Within r2SCAN meta-GGA, cubic Li2TaNbO6 (Fm-3m) (P = 5 GPa) is found to have a volume of 11.9 Å³ per atom.

tetragonal Cs2AuGaI6 (P4/mmm) was studied in r2SCAN meta-GGA, where its volume equals 39.6 Å³ per atom.

Ba2InTaO6 (P4/mmm) was studied in DFT (PBE), where its volume equals 14.8 Å³ per atom.

monoclinic Sb2AsPO10 (C2) (-0.75% strain applied along the [001] axis) was studied in DFT (PBE), where its volume equals 13.4 Å³ per atom.

orthorhombic ordered PbS0.5Se0.5 (Pmm2) was studied in DFT (PBE), where its volume equals 28.8 Å³ per atom.

Pb4Zr2Sb2O13 (Imm2) (-1.2% uniaxial strain along [100]) was studied in PET-OMat-S (machine-learned potential), where its volume equals 14.9 Å³ per atom.

Within optB88-vdW, trigonal Cs3Cl2Br (P-3m1) is found to have a volume of 37.2 Å³ per atom.

trigonal Ga2AlN3 (P3m1) ((0001) in-plane biaxial strain of +2%) was studied in DFT (PBEsol), where its volume equals 11.4 Å³ per atom.

ScCu2 (I4/mmm) was studied in r2SCAN meta-GGA, where its volume equals 14.9 Å³ per atom.

As measured, CuGaS2 (I-42d) has a volume of 18.75 Å³/atom (diffraction). chalcopyrite copper gallium sulfide was studied in PET-OMAD-S (machine-learned potential), where its volume equals 18.3 Å³ per atom.

When ZrO2 (P42/nmc) at ambient pressure is measured, the volume is 11.13 Å³/atom (diffraction). Within DFT-LDA, tetragonal zirconium dioxide (P = 3 GPa) is found to have a volume of 10.6 Å³ per atom.

Within PBE+D3(BJ), Bi2Sb2Se3Te3 (Cm) is found to have a volume of 29.9 Å³ per atom.

Within DFT (PBEsol), Al3AsSb2 (P3m1) (-1% biaxial strain in the (10-10) plane) is found to have a volume of 26.8 Å³ per atom.

monoclinic PtReSe4 (P2/m) was studied in vdW-DF2 (remark: doubtful: it relaxed to a cell whose proportions differ from the given one's by over 8%), where its volume equals 24.6 Å³ per atom.

orthorhombic Ag3Cu2NiSn2 (Amm2) ((010) in-plane biaxial strain of -2.25%) was studied in PET-OMat-S (machine-learned potential), where its volume equals 16.5 Å³ per atom.

tetragonal YInAlN3 (P4mm) (P = 6 GPa) was studied in DFT (PBEsol), where its volume equals 11.7 Å³ per atom.